CuBC4N4 (copper(I) tetracyanoborate) (space group P-43m), -2.4% biaxial strain in the (001) plane | PBEsol | εs 3.4
ZnC4H4Se2S2 (space group C2) | r²SCAN | εs 4.8
Ca5SeS3Te (space group Cm), on the lattice of Sr5SeS3Te | PBEsol | εs 33.3
cubic cadmium sulfide (space group F-43m), +1.6% uniaxial strain along [111] | r²SCAN | εs 9.2; vs experimental value: unstrained CdS (hexagonal, P63mc): static permittivity 9.1 (298 K)
MgAg2Sr2O2Se2 (space group I4/mmm) | r²SCAN | εs 16.9
Cd2SiS4 (space group I-42m), on the lattice of Hg2SiS4 | r²SCAN | εs 8.6
CoAg3C6N6 (space group P-31m) | PBEsol | εs 4.2
Cs4TlBr5 (space group I4), +0.5% biaxial strain in the (001) plane | PBEsol | εs 8.6
Al2CdSeTe3 (space group P1), +1.5% uniaxial strain along [010] | r²SCAN | εs 9.4
CdNaKTe2 (space group I-4m2) | r2SCAN+D3(BJ) | εs 13.5
TiGe2O6 (space group P-31m) | r2SCAN+D3(BJ) | εs 32.4
Zn2Li2RbCsO4 (space group C222), -2% uniaxial strain along [001] | PBEsol | εs 14.5
SiS2 (space group Pna21) | PBEsol | εs 8.3
K3TeO3F3 (space group R3) | PBEsol | εs 6.9
Ag2AsPN4 (space group I-4) | r²SCAN | εs 11.6
AgFrO2 (space group Cmcm) | PBEsol | εs 7.4
Tl3Y3S3TeSe2 (space group Cm) | PBEsol | εs 23.5
LuS2 (space group C2/m) | PBEsol | εs 12.2
PbMgO2 (space group Pnma), at 8 GPa | PBEsol | εs 22.7
AuRb3CsBr3 (space group Amm2) | r2SCAN+D4 | εs 5.1
LiRbBr2 (space group Immm) | r2SCAN+D3(BJ)-ATM | εs 6.4
Ag2BaTe2 (space group P-3m1) | PBEsol (remark: doubtful) | εs 15.1
Zn3MgNa2KRbP4 (space group Cm) | r2SCAN+D4 (remark: doubtful) | εs 13.9
Ca4PCl5 (space group C2/m) | r²SCAN | εs 7.1
PtK2S2 (space group Cmc2_1) | PBEsol | εs 9.1
SnIn2CdO6 (space group R3), -1.5% uniaxial strain along [1-100] | r²SCAN | εs 12.0
Al2CTe (space group I-42d) | PBEsol (remark: doubtful) | εs 14.4
tetragonal strontium molybdate, +1.5% biaxial strain in the (100) plane | PBEsol | εs 10.2; vs experimental value: unstrained SrMoO4 (I41/a): static permittivity 9.49 (ceramic, microwave frequency)
BaAl2S4 (barium thioaluminate) (space group I422) | PBEsol | εs 8.7
Mg2SiO4 (space group Cmc21), +1.2% biaxial strain in the (001) plane | PBEsol | εs 18.1; vs experimental value: unstrained Mg2SiO4 (forsterite, Pnma): static permittivity 6.2 (298 K)
CaV2O6 (calcium metavanadate) (space group C2/m), +0.5% uniaxial strain along [001] | r²SCAN | εs 11.1; vs experimental value: unstrained CaV2O6 (C2/m): static permittivity 10.2 (powder, microwave dielectric measurement)
SrSnO3 (strontium stannate) (space group Imma), +6.75% shear strain between [001] and [100] | r2SCAN+D3(BJ)-ATM | εs 16.6; vs experimental value: unstrained SrSnO3 (perovskite, Pnma): static permittivity 18 (ceramic, 293 K, at 1 MHz)